First-principles data

r²SCANh gives ZnCd3S4 in P-43m a cell volume per atom of 24 Å³ per atom.
r²SCAN+rVV10 predicts that beta-CuRbC2 has a net magnetic moment μ of 0.0 μ_B/atom.
HSE06 predicts that CuCaLi3N2 in Imma has a net magnetic moment μ of 0.0 μ_B/atom.
r2SCAN predicts that Be2ZnN2 in P-4m2 has a net magnetic moment μ of 0.0 μ_B/atom.
an independent-particle absorption spectrum (r²SCAN+rVV10, shifted to HSE06's gap) gives Zn2P2Se6 in R-3 (gap: HSE06, wavelength: 589, thickness: 500) a calculated offset of the absorption edge above Eg of 0.51 eV, a spread in the absorption edge across light polarizations of 0.41 eV, an optical absorption coefficient α at 589 nm of 0.00 per μm, a photovoltaic efficiency limit for an absorber thickness of 500 nm of 7.2 %, a refractive index n (λ = 589 nm) of 3.06 and a Δn at 589 nm of 0.627.
r2SCAN gives NiAs-type SnCu an elastic shear modulus of 42 GPa and a Young modulus of 109 GPa.
r2SCAN predicts that AuEuSi in Imm2 has an elastic shear modulus of 44 GPa and a Young modulus of 112 GPa.
r²SCAN+U predicts that Fe2Cs7F11 in Cmmm has a formation enthalpy of -2.8 eV atom⁻¹.
Measurements on MnO (Fm-3m) find an ordered moment of 5 μB (for Mn, neutron diffraction). r2SCAN predicts that MnO in P63/mmc has a largest site-resolved magnetic moment of 4.17 μB, a volume magnetization μ0M of 0.00 T and a lowest energy among non-FM spin configurations, referenced to FM of -133 meV per magnetic atom.
r2SCAN predicts that Dy3ScS4 in P4/mmm (remark: 4f moments left out) has a net magnetic moment μ of 0.0 μ_B/atom.
PBEsol+DMFT at 600 K, paramagnetic gives MnCa2O3 in P-3m1 (double counting: following, kelvin: 600) a PM-phase electronic gap within DMFT of 3.9 eV, a maximum persistent local magnetic moment along one axis in the paramagnetic state (DMFT) of 4.9 μB and a maximum root-mean-square z component of the instantaneous local moment in DMFT of 4.87 μB.
Measurements on CaMnO3 (Pnma) find a band gap of 1.55 eV (onset of optical conductivity). PBEsol+DMFT at 600 K, paramagnetic predicts that perovskite calcium manganite in Pnma (double counting: following, kelvin: 600) has a PM-phase electronic gap within DMFT of 1.8 eV, a maximum persistent local magnetic moment along one axis in the paramagnetic state (DMFT) of 2.9 μB and a maximum root-mean-square z component of the instantaneous local moment in DMFT of 3.13 μB.
HSE06 predicts that In2CsSbO6 in C2/m has a calculated minimum direct band gap of 4.15 eV.
HSE06 gives W2LuLiO8 in P2/c a calculated minimum direct band gap of 5.19 eV and a density of 8.21 g/cc.
In the lab, Fe3O2(BO3) (paigeite, Pbam) shows a density of 4.7 g/cm³. r2SCAN gives Fe3O2(BO3) in P2/m a density of 4.85 g/cc, a formation energy with respect to competing phases of 13 meV atom⁻¹, an E_coh of 5.64 eV atom⁻¹ and a density of states at the Fermi energy of 0.27 per eV per atom.
r²SCAN+rVV10 predicts that LuK3Br6 in P2_1/c has a net magnetic moment μ of 0.0 μ_B/atom.
HSE06 predicts that antimony sulfochloride (SbSCl) in Pm has a calculated Eg of 2.3 eV.
PBE gives LaKGeSe4 in P2_1 a net magnetic moment μ of 0.0 μ_B/atom.
r2SCAN gives GeNb2O6 in C2/c a net magnetic moment μ of 0.0 μ_B/atom.
r²SCAN+rVV10 gives orthorhombic potassium thioantimonate a density of 2.69 g/cc, a formation energy with respect to competing phases of -42 meV atom⁻¹ and an E_coh of 3.31 eV atom⁻¹.
r2SCAN predicts that FeBe5 in F-43m has a calculated Eg of 0.0 eV.
r2SCAN predicts that Re2W4BC4 in R-3m (nonmagnetic calculation) has a density of 16.27 g/cc, an E_coh of 7.68 eV atom⁻¹ and a density of states at the Fermi energy of 0.231 per eV per atom.
r²SCAN+D4 gives gallium triiodide (GaI3) in I222 a calculated minimum direct band gap of 2.49 eV.
r2SCAN predicts that PtKCs in Pnma has a cell volume per atom of 36 Å³ per atom.